HSE gives AgCuZnGeSe4 [I-4] (on the lattice of AgCuZnSnSe4) a computed band gap of 0.9 eV.
HSE gives ZrSi$_{2}$ [#63] a lowest Γ-point phonon frequency excluding acoustic modes (imaginary reported as negative) of 157.8 cm-1.
HISS+SOC gives Li$_{5}$Ag [#189] a lowest Γ-point phonon frequency excluding acoustic modes (imaginary reported as negative) of 109.6 cm-1.
r²SCAN gives Rb3LaCl6 [R-3] a lowest Γ-point phonon frequency excluding acoustic modes (imaginary reported as negative) of 51.75 cm-1.
In experiments on unstrained Si (4-layer polytype, P63/mmc), the band gap is 1.2 eV (optical transmission). HSE gives hexagonal diamond Si [P63/mmc] (+1% uniaxial strain along [0001], other dimensions held) a computed band gap of 1.0 eV.
HSE gives Ba$_{2}$CoAgC [#123] a bulk modulus of 52 GPa.
r²SCAN+rVV10 gives FrRuF6 [R-3] (remark: doubtful) an electron band mass of 5.28 m_0.
HSE predicts that CaZn2Si2 [I4/mmm] has a density of states N(E) averaged over approximately E$_{F}$ ± 0.2 eV of 0.156 states/eV per atom.
EV93 gives CdZn$_{2}$Te$_{3}$ [#156] a computed smallest direct gap of 1.339 eV.
HSE gives InB$_{3}$As$_{2}$SbP [#6] a computed band gap of 0.0 eV.
r²SCAN+rVV10 gives CsKMnF$_{2}$Cl$_{4}$ [#119] (remark: doubtful) a directional harmonic mean hole mass ⟨1/m$_{h}$*⟩⁻¹ of 1.304 m_0.
DFT-LDA gives YClBr$_{2}$ [#12] (+1.5% biaxial strain in the (001) plane) a lowest Γ-point phonon frequency excluding acoustic modes (imaginary reported as negative) of 37.01 cm-1.
GGA-PBEsol predicts that Ga2Al3As3Sb2 [Imm2] (-1.5% biaxial strain in the (001) plane) has a total energy per atom referenced to zero strain of 3.506 meV/atom and a mean in-plane stress σ$_{∥}$ (positive = tensile) of -1.516 GPa.
PET-MAD-S 1.6 (machine-learned potential) gives NbZrTa2Ge2 [I4mm] a bulk modulus of 149 GPa.
HSE predicts that ordered Ga$_{0.75}$Al$_{0.25}$Sb$_{0.25}$As$_{0.75}$ [#38] has a V/N of 24 Å^3/atom.
SOGGA predicts that TaTiC$_{2}$ [#187] has a formation enthalpy of -0.1 eV per atom.
r²SCAN+SOC gives In5Al3Sb8 [Cm] (remark: doubtful: it includes the strain energy of another functional's geometry) a formation enthalpy of -0.2 eV per atom.
PBE0 predicts that ScAgSSe [#8] (-2% biaxial strain in the (010) plane) has a computed smallest direct gap of 3.069 eV.
r²SCAN predicts that La2SSe2 [Immm] has an electron band mass of 0.70 m_0.
HSE06+BSE predicts that AlSBr [#156] has a ground-state direct-exciton binding energy of 0.700 eV, a photon energy of the first optically allowed exciton resonance of 4.159 eV and a BSE refractive index at 589 nm of 2.330.
HSE gives Ca$_{6}$S$_{5}$Te [#12] an average distance from the Ca site to its 6 nearest neighbors of 2.912 Å.
MACE-MPA-0 (machine-learned potential) predicts that Be$_{4}$S$_{3}$O [#38] has a Γ-point frequency of the computational cell's topmost phonon branch of 641.5 cm-1.
r²SCAN+D3(BJ) gives LiInO$_{2}$ [#122] a formation enthalpy of -1.9 eV per atom.
HSE gives WNi4Al3 [I4/mmm] a density of states N(E) averaged over approximately E$_{F}$ ± 0.2 eV of 0.325 states/eV per atom.
GGA-PBEsol gives CdB$_{2}$GeO$_{6}$ [#148] a V/N of 10 Å^3/atom.
Stillinger-Weber (force field) gives Cd4Hg2S4TeSe [P1] (remark: without LO-TO splitting) a top zone-centre optical mode of 363 cm-1.
rSCAN predicts that ordered Sn$_{0.5}$Ge$_{0.4}$Si$_{0.1}$ [#160] has a formation enthalpy of 0.1 eV per atom.
SCAN+rVV10 gives MgVI4 [R-3m] (+3.6% uniaxial strain along [11-20], other dimensions held) a maximum local spin moment of 2.691 Bohr magnetons.
r²SCAN predicts that Ba4BiP3O10 [P1] (remark: doubtful: this method may have relaxed the cell to another structure than the given one) has a direction-averaged optical dielectric constant of 3.760.
MACE-MPA-0 (machine-learned potential) gives YLuTa$_{2}$O$_{8}$ [#5] a shear modulus (VRH average) of 71.07 GPa, a Young's modulus (Voigt–Reuss–Hill average) of 185.3 GPa, a Γ-point frequency of the computational cell's topmost phonon branch of 789.3 cm-1, a ΔH$_{mix}$ relative to YTaO$_{4}$ (C2/c) and LuTaO$_{4}$ (C2/c) of 3.040 meV/atom, a VRH Poisson's ratio of 0.304 and a longitudinal sound velocity v$_{l}$ (polycrystalline) of 5.460 km/s.
PET-OMat-S (machine-learned potential) gives Nb$_{6}$NiGa [#200] a shear modulus (VRH average) of 62.38 GPa, a Young's modulus (Voigt–Reuss–Hill average) of 165.9 GPa, a C$_{11}$ of 284.6 GPa, a C$_{12}$ of 100.8 GPa, a C$_{44}$ of 47.91 GPa and a VRH Poisson's ratio of 0.329.
PET-OMAD-S (machine-learned potential) gives Sn$_{3}$Ge$_{3}$Se$_{2}$S$_{2}$Te$_{2}$ [#8] a V/N of 25 Å^3/atom.